Calculated properties

Calculations on orthorhombic Al₂Si in No. 74 with r²SCAN yield a computed band gap E_g of 0.0 eV. Calculations on hexagonal NbAl₂C₃ in No. 194 with r²SCAN+rVV10 yield a computed band gap E_g of 0.0 eV. With r²SCAN, we obtain for tetragonal NaSrNbVO₆ in No. 98 a computed band gap E_g of 0.0 eV. With HSE06, we obtain for triclinic MgReO₃ in No. 2 a computed band gap E_g of 2.9 eV. With HSE06+D3, we obtain for α-Fe₂O₃ a computed band gap E_g of 3.4 eV. Experimentally, it has a band gap of 2.3 eV (hematite, 298 K, n-type). Calculations on rhombohedral Ca₄Ru₃SbO₁₄ in No. 166 with HSE06 yield a computed band gap E_g of 0.9 eV. With HSE06+D3, we obtain for monoclinic RuO₃ in No. 4 a computed band gap E_g of 1.7 eV. With HSE06, we obtain for monoclinic Ce₂CoSe₄ in No. 7 a computed band gap E_g of 2.0 eV. With HSE06, we obtain for ZnSc2S4 in P4/mmm a computed band gap E_g of 0.1 eV. In the lab, ZnSc2S4 (Fd-3m) shows a band gap of 2.1 eV (powder, 300 K, optical). Calculations on Zn4InP5 in Pca21 with r²SCAN+rVV10 yield a computed band gap E_g of 0.0 eV. With HSE06, we obtain for RbSc3In3(NO2)F20 in P-1 a computed band gap E_g of 5.7 eV. Calculations on tetragonal Nb₂V₅Cu₃ in No. 129 with r²SCAN yield a computed band gap E_g of 0.0 eV. With HSE06, we obtain for α-B₆O a computed band gap E_g of 2.8 eV. Calculations on monoclinic Fe₃InO₆ in No. 7 with HSE06 yield a computed band gap E_g of 3.5 eV. Calculations on tetragonal Cu₂Se in No. 92 with r²SCAN+rVV10 yield a computed band gap E_g of 0.4 eV. Experiment gives Cu2Se (phase not stated) a band gap of 1.4 eV (300 K, indirect). Calculations on monoclinic BiNbO₄ in No. 9 with HSE06 yield a computed band gap E_g of 4.6 eV. When BiNbO4 (phase not stated) is measured, the band gap is 3.5 eV. Calculations on monoclinic Li₂Sc₄HfV₂N₈ in No. 7 with r²SCAN yield a computed band gap E_g of 0.0 eV. Calculations on hexagonal FeGa in No. 194 with r²SCAN yield a computed band gap E_g of 0.0 eV. Calculations on cubic ZrAuTl in No. 216 with HSE06 yield a computed band gap E_g of 0.5 eV. Calculations on monoclinic GeO₂ in No. 14 with HSE06 yield a computed band gap E_g of 3.9 eV. When GeO2 (rutile, P42/mnm) is measured, the band gap is 4.68 eV. With r²SCAN+rVV10, we obtain for Zn3O2S in P42/mnm a computed band gap E_g of 1.8 eV. With rev-vdW-DF2, we obtain for cubic PtSbS in No. 198 a computed band gap E_g of 0.0 eV. Experiment gives it a band gap of 0 eV (a metal, no gap). Calculations on rhombohedral B₂O₃ in No. 146 with HSE06 yield a computed band gap E_g of 8.2 eV. In the lab, B2O3 (amorphous) shows an optical gap of 7.2 eV (UV absorption edge). Calculations on monoclinic BiSc₃O₆ in No. 14 with r²SCAN+rVV10 yield a computed band gap E_g of 2.3 eV.